Task: estimate the r2SCAN+rVV10, averaged at 300 K result for Re4S5Se3 in P1.
Answer: mean hole mass 1.26 mₑ

Q: What does r2SCAN, for the best-conducting or the mean polarisation give for CuGa2Mg in Cmcm (remark: above a zero of ε1 at 1.62 eV that is too damped to count)?
A: The energy of the lowest plasmon for the best-conducting or the mean polarisation is 14.29 eV.

Q: What does r2SCAN give for B2Ga2O6 in P1?
A: The volume is 13.8 Å³ per atom.
As measured, B2Ga2O6 (R-3c) has a volume of 8.53 Å³/atom (100 K, diffraction).

Q: What does time-dependent LDA give for KP3S2 in P21/m?
A: The main peak of electron energy loss by TDDFT is 17.7 eV.

Task: estimate the r2SCAN result for AlGa2Li in P4/mmm.
Answer: net moment 0.00 μB per atom

Task: estimate the r2SCAN, of the electrons alone, at long wavelengths result for Rb2PtAs2 in Cmcm.
Answer: birefringence 0.765 and refractive index 2.720

Task: estimate the r2SCAN+rVV10 result for NaBiS2 (sodium bismuth disulfide) in P4/nmm.
Answer: density-of-states mass of the electrons 0.77 mₑ, electron mass in the lightest direction 0.13 mₑ, electron mass in the heaviest direction 2.07 mₑ, electrons' distance to the next band at their edge 0.18 eV, density-of-states mass of the holes 1.24 mₑ and hole mass in the lightest direction 0.26 mₑ

Task: estimate the r2SCAN+rVV10 result for F2PRbSe2 in C2/c.
Answer: density 3.39 g/cm³, energy above competing phases 112 meV/atom and cohesive energy 3.54 eV/atom

Task: estimate the phonons alone in r2SCAN, at 300 K result for Li2NiSi in F-43m.
Answer: mean free path of electrons at 300 K in r2SCAN 10.0 nm

Q: What does anisotropic Eliashberg theory in PBEsol give for Ag4HgPt4 in I4/mmm?
A: The superconducting temperature by anisotropic Eliashberg theory is 0.0 K.

Task: estimate the PBE result for Sn3Sb2Te3 in P4/mmm (wavelength: 633, thickness: 10).
Answer: chroma C* 2, share of sunlight that a flat surface absorbs 22 %, transmittance of daylight through a film 10 nm thick 14 %, width of the hyperbolic range of photon energy 0.00 eV, contrast of the reflectance between polarisations at 633 nm 7 points and mean absorption of a small sphere in water from 400 to 700 nm 7.8 μm² per μm³

Task: estimate the r2SCAN result for Na5O16PrW4 in I41/a (non-spin-polarized).
Answer: density 5.54 g/cm³

Task: estimate the HSE06 result for BrTeY in Pmmn.
Answer: calculated least direct gap 2.17 eV

Q: What does r2SCAN give for H6RuSrZn in F-43m?
A: The net moment is 0.00 μB per atom.

Task: estimate the r2SCAN result for GaSb (gallium(III) antimonide) in I-4m2.
Answer: volume 23.4 Å³ per atom

Task: estimate the r2SCAN result for BaNb2O7Rb2 in C2/m.
Answer: volume 15.5 Å³ per atom